First-principles data

HfTaC<sub>2</sub> (Cm, No. 8) by PET-OMat-S (machine-learned potential) → arithmetic mean of the Voigt and Reuss shear moduli 189.8 GPa, Young's modulus E in the Hill approximation 461.2 GPa, ν<sub>H</sub> 0.215 [expt.: HfTaC2 (alloy, Fm-3m): Young's modulus 549 GPa (95.7% dense)]
CoAg (R-3m, No. 166) by PBE → calculated electronic band gap 0.00 eV
Al<sub>3</sub>In<sub>2</sub>GaSe<sub>6</sub>, two-dimensional crystal by MS2 (remark: doubtful) → IP 5.98 eV
InGaTe2 (R-3m), neutral In interstitial, 28-atom cell by PBEsol → largest displacement magnitude among host-lattice atoms 2.833 Å